Calculated properties

r²SCAN run on AgDyTe2 [P-421m], (001) face, film thickness 4.7 Å (remark: doubtful: the cell isn't fully relaxed) finished: maximum spin magnetic moment on a single atom = 4.904 μ_B
Hartree-Fock run on RhBaSbO6 [P312], palladium dopant on a rhodium site (PdRh), on 1 of 6 sublattice sites (remark: doubtful: the cells may be in different spin or electronic states, so their differences needn't come from the stated change) finished: maximum spin magnetic moment on a single atom = 1.561 μ_B
HSE run on VCsI3 [P63/mmc] (remark: not the ground state) finished: maximum spin magnetic moment on a single atom = 2.817 μ_B; vs observed: ordered moment = 1.64 μB (for V, neutron diffraction)
GGA-PBEsol run on FeNi7 [P-6m2], Ag substituting for Ni (site 1 of 4), 3.57% Ag finished: maximum spin magnetic moment on a single atom = 2.423 μ_B
AK13 run on Zn6S5Te [R3], phosphorus dopant on a sulfur site (PS) (site 3 of 3), on 1 of 20 sublattice sites finished: maximum spin magnetic moment on a single atom = 0.182 μ_B
mBEEF run on NbLaSr2N4 [Pmn21], neutral vacant nitrogen site (VN) (site 1 of 3), cell size N_atoms = 32 (remark: doubtful: differences from other cells or methods may come from unequal k-meshes, smearings or other settings) finished: maximum spin magnetic moment on a single atom = 0.083 μ_B
SOGGA run on NiCoLa2O6 [R-3] (remark: doubtful: the moment doesn't fit the electron count, so bands are partly filled on this k-mesh) finished: maximum spin magnetic moment on a single atom = 1.080 μ_B
r²SCAN+D3(BJ) run on Mg2GeO4 [Imma], niobium dopant on a germanium site (NbGe), on 1 of 4 sublattice sites (remark: doubtful: differences from other cells or methods may come from unequal k-meshes, smearings or other settings) finished: maximum spin magnetic moment on a single atom = 0.518 μ_B
r²SCAN run on Cu2ZnSnS4 [Pmn21], I substituting for S (site 3 of 3), 1 in 16 finished: maximum spin magnetic moment on a single atom = 0.135 μ_B
r²SCAN+rVV10 run on RaCuB2O5 [C2], neutral Cu interstitial, 27-atom cell finished: maximum spin magnetic moment on a single atom = 0.655 μ_B
HISS run on MnSe [P63/mmc] (remark: not the ground state) finished: maximum spin magnetic moment on a single atom = 4.462 μ_B
r²SCAN+rVV10 run on Pd2FeO6 [P-31m], two-dimensional crystal, number of layers: 3 (remark: doubtful) finished: maximum spin magnetic moment on a single atom = 3.453 μ_B